Simulation summary

formula & space group & system & functional & mean atomic volume [A^3/atom] & observed \\
\hline
Ni$_7$O$_8$ & Fm$\bar{3}$m, #225 & - & PBE+U & 10 & - \\
ThSnOS$_2$ & Cmcm, #63 & - & r2SCAN+rVV10 & 20 & - \\
Na$_4$SrSI$_4$ & P4$_2$/m, #84 & - & DFT (r2SCAN) & 32 & - \\
CuMn(TeO$_3$)$_2$ & P2$_1$/c, #14 & - & DFT (r2SCAN) & 13 & - \\
LiBeF$_3$ (lithium trifluoroberyllate) & P2$_1$2$_1$2$_1$, #19 & - & DFT-PBE & 12 & - \\
YSc$_4$Si$_3$ & P$\bar{3}$1m, #162 & - & DFT-PBE & 21 & - \\
KBrO3 & R3m & - & r2SCAN+rVV10 & 16 & volume = 16.95 Å³/atom (diffraction) \\
CeFeSnH$_2$ & Cmcm, #63 & - & DFT (r2SCAN) & 15 & - \\
Li$_3$AgTe$_2$ & Pn$\bar{3}$m, #224 & - & r2SCAN+rVV10 & 23 & - \\
NaZnP & P4/nmm & - & DFT-PBE & 19 & - \\
cubic cesium tin chloride & Pm$\bar{3}$m, #221 & - & HSEsol & 34 & volume = 33.35 Å³/atom (diffraction) \\
TaFeB & P$\bar{6}$2m, #189 & ISPIN = 1 & DFT (r2SCAN) & 11 & - \\
Nb$_2$RhC & P6$_3$/mmc, #194 & - & DFT (r2SCAN) & 14 & - \\
NaIrS$_2$ & P$\bar{3}$m1, #164 & - & DFT (r2SCAN) & 18 & - \\
LiInMo$_4$S$_8$ & F$\bar{4}$3m, #216 & - & DFT (r2SCAN) & 18 & - \\
CeSF (cerium fluorosulfide) & P4/nmm, #129 & - & DFT-PBE & 18 & volume = 18.45 Å³/atom (diffraction) \\
Cu$_2$CdHfSe$_4$ & I$\bar{4}$2m, #121 & - & DFT (r2SCAN) & 24 & - \\
AgPbSeF & P4/nmm & - & r2SCAN+rVV10 & 20 & - \\
Na2LiNi3O6 & P-1 & - & r2SCAN+U & 9 & - \\
ZrH$_3$(BH$_4$) & P6$_3$mc, #186 & - & r2SCAN+D4 & 7 & - \\
Rb3Pd4F12 & P4/mmm & - & DFT (r2SCAN) & 16 & - \\
BaMg$_2$P$_2$ & I4/mmm, #139 & - & DFT (r2SCAN) & 24 & - \\
Pd$_2$Sn$_4$Bi$_3$ & R$\bar{3}$m, #166 & - & DFT (r2SCAN) & 27 & - \\
Ba$_3$Fe$_2$O$_6$ & Imm2, #44 & - & DFT (r2SCAN) & 16 & - \\